1. SnPbAs2 in R3m, on the lattice of SnSbAs2: HISS density of states N(E) averaged over approximately EF ± 0.2 eV 0.394 states/eV per atom, average electron speed at the Fermi level 7.682 10⁵ m/s
2. CoGe in P63/mmc, started as wurtzite: HSE06 density of states N(E) averaged over approximately EF ± 0.2 eV 0.559 states/eV per atom, average electron speed at the Fermi level 5.011 10⁵ m/s
3. ε-InSe in P-6m2, +2.4% uniaxial strain along [11-20]: GW (G0W0@HSE06) computed minimum direct band gap 1.362 eV [measured: unstrained InSe (P-6m2): band gap = 1.31 eV (4 K, near-band-edge photoluminescence peak)]
4. HfMo3Cr2N6 in P3m1: MACE-MPA-0 (machine-learned potential) formation energy from the elements -0.52 eV atom⁻¹
5. HfZrV4 in Cm: LDA density of states N(E) averaged over approximately EF ± 0.4 eV 1.641 states/eV per atom
6. UIr2Ge2 in I4/mmm: r2SCAN (remark: not the ground state) net magnetization 0.50 μB per atom
7. Zn2Hg2SSe2Te in Amm2: v2-sregTM (remark: doubtful: the gap is so narrow that the bands may be crossed or inverted) computed minimum direct band gap 0.036 eV
8. Ga2TeS in P4/mmm: PET-OMAD-S (machine-learned potential) formation energy from the elements -0.25 eV atom⁻¹